First-principles data

Q: What does SOGGA give for Ac2CoSnO6 [#12] (remark: not the ground state)?
A: The largest local spin magnetic moment μ_spin is 2.532 μB.

Q: What does rev-vdW-DF2 give for a free-standing 2D crystal of manganous bromide [#186] (2-layer slab)?
A: The largest local spin magnetic moment μ_spin is 4.405 μB, the magnetocrystalline anisotropy per atom (positive favours an easy axis over an easy plane) is 0.016 meV atom⁻¹, the areal magnetocrystalline anisotropy energy density of the film (easy axis positive) is 0.122 mJ/m² and the mL (most magnetic element) is 0.011 μB.

Q: What does r²SCAN give for Ca2RhF8 [#12]?
A: The largest local spin magnetic moment μ_spin is 0.619 μB.

Q: What does r²SCAN+rVV10 give for NaNiAsO4 [#148]?
A: The largest local spin magnetic moment μ_spin is 1.689 μB.

Task: estimate the HSE06 result for strontium iron niobate(010) surface [#14] (film thickness 5.6 Å) (remark: not the ground state).
Answer: largest local spin magnetic moment μ_spin 3.904 μB

Q: What does SCAN+rVV10 give for chromium disilicide(010) surface [#70] (film thickness 9.5 Å) (remark: doubtful)?
A: The largest local spin magnetic moment μ_spin is 1.993 μB.

Task: estimate the r²SCAN+rVV10 result for K2NiO2(110) surface [#139] (film thickness 8.3 Å).
Answer: largest local spin magnetic moment μ_spin 1.330 μB

Q: What does mTASK give for Rb3MnH5 [#140] (remark: not the ground state)?
A: The largest local spin magnetic moment μ_spin is 4.553 μB.

Task: estimate the AK13 result for HfVSi2O7 [#5].
Answer: largest local spin magnetic moment μ_spin 2.768 μB

Q: What does PBEsol give for the (11-20) surface of BaTaRhO6 [P312] (10.5 Å film)?
A: The largest local spin magnetic moment μ_spin is 0.513 μB.

Q: What does LDA give for Bi substituting for Si in ε-iron monosilicide (on 1 of 16 sublattice sites)?
A: The largest local spin magnetic moment μ_spin is 0.196 μB.

Q: What does AM05 give for a neutral Ga vacancy (site 3 of 3) in Ga3Al2N4P [Cm] (30-atom cell) (remark: doubtful: the result may have an error that comes from the set-up or the analysis)?
A: The largest local spin magnetic moment μ_spin is 0.225 μB.

Q: What does HISS give for Sr2CoPtO6 [#87]?
A: The largest local spin magnetic moment μ_spin is 2.424 μB.

Task: estimate the r²SCAN result for Fe substituting for Cr (site 1 of 2) in HfNb2Cr2N5 [#160] (on 1 of 8 sublattice sites).
Answer: largest local spin magnetic moment μ_spin 3.366 μB

Q: What does r²SCAN give for MnGa2S2Se2 [#1]?
A: The largest local spin magnetic moment μ_spin is 4.364 μB.

Task: estimate the r²SCAN result for a neutral O interstitial in MgMnAu14 [P4/mmm] (32-atom cell) (remark: doubtful: the result may have an error that comes from the set-up or the analysis).
Answer: largest local spin magnetic moment μ_spin 4.374 μB

Q: What does PBEsol give for cubic caesium silver iron chloride (remark: not the ground state; doubtful: the cell isn't fully relaxed)?
A: The largest local spin magnetic moment μ_spin is 3.610 μB.
Experiment gives it an ordered moment of 3.5 μB (for Fe, 1.5 K, neutron powder diffraction).

Task: estimate the TM result for a neutral native I interstitial in caesium calcium iodide [#167] (calculated in a cell of 30 atoms) (remark: doubtful: the cell, or its vacuum, may be too small for this result).
Answer: largest local spin magnetic moment μ_spin 0.305 μB

Task: estimate the PBEsol result for FeAlO4(100) surface [#109] (film thickness 9.3 Å) (remark: not the ground state).
Answer: largest local spin magnetic moment μ_spin 2.118 μB

Task: estimate the LDA result for Mo substituting for Sn in alpha-SnO [P4/nmm] (1 in 16) (remark: doubtful: differences from other cells or methods may come from unequal k-meshes, smearings or other settings).
Answer: largest local spin magnetic moment μ_spin 2.481 μB

Q: What does PBEsol give for Ca2FeReO6 [#14] (remark: doubtful: differences from other cells or methods may come from unequal k-meshes, smearings or other settings)?
A: The largest local spin magnetic moment μ_spin is 3.469 μB.
In the lab, it shows an ordered moment of 4 μB (for Fe, give or take 0.2, in one of two coexisting monoclinic phases, at 2 K, by neutron diffraction, on a powder).

Q: What does r²SCAN give for C substituting for N in Ca4N2ClI [#166] (on 1 of 8 sublattice sites) (remark: doubtful)?
A: The largest local spin magnetic moment μ_spin is 0.669 μB.

Q: What does r²SCAN give for V5CrPd2 [#115] (remark: doubtful)?
A: The largest local spin magnetic moment μ_spin is 2.562 μB.

Q: What does HISS give for CuS2C2O6F6 [#2]?
A: The largest local spin magnetic moment μ_spin is 0.851 μB.

Task: estimate the PBEsol result for a sheet of AgCoCl3 [Cmc21] (2 layers) (remark: not the ground state).
Answer: largest local spin magnetic moment μ_spin 2.384 μB

Q: What does EV93 give for NaHf2VF11 [C2/m]?
A: The largest local spin magnetic moment μ_spin is 2.705 μB.

Q: What does PBEsol give for RuTlF6(11-20) surface [#166] (film thickness 7.7 Å)?
A: The largest local spin magnetic moment μ_spin is 2.071 μB.

Task: estimate the mBEEF result for trirutile Ta2VO6 (remark: not the ground state).
Answer: largest local spin magnetic moment μ_spin 2.504 μB

Task: estimate the optB86b-vdW result for MnBi2S4 [C2/m] (remark: not the ground state).
Answer: largest local spin magnetic moment μ_spin 4.255 μB

Task: estimate the HSE06 result for the (010) surface of CoTiRhSe4 [Cm] (3.5 Å film).
Answer: largest local spin magnetic moment μ_spin 2.437 μB

Task: estimate the HSE06 result for Dy substituting for Y in YPt2Ni3 [#191] (on 1 of 6 sublattice sites).
Answer: largest local spin magnetic moment μ_spin 4.747 μB

Task: estimate the r²SCAN result for N substituting for O (6-fold site) in antiferrodistortive strontium titanium trioxide (doped with 16.7% nitrogen) (remark: doubtful).
Answer: largest local spin magnetic moment μ_spin 0.560 μB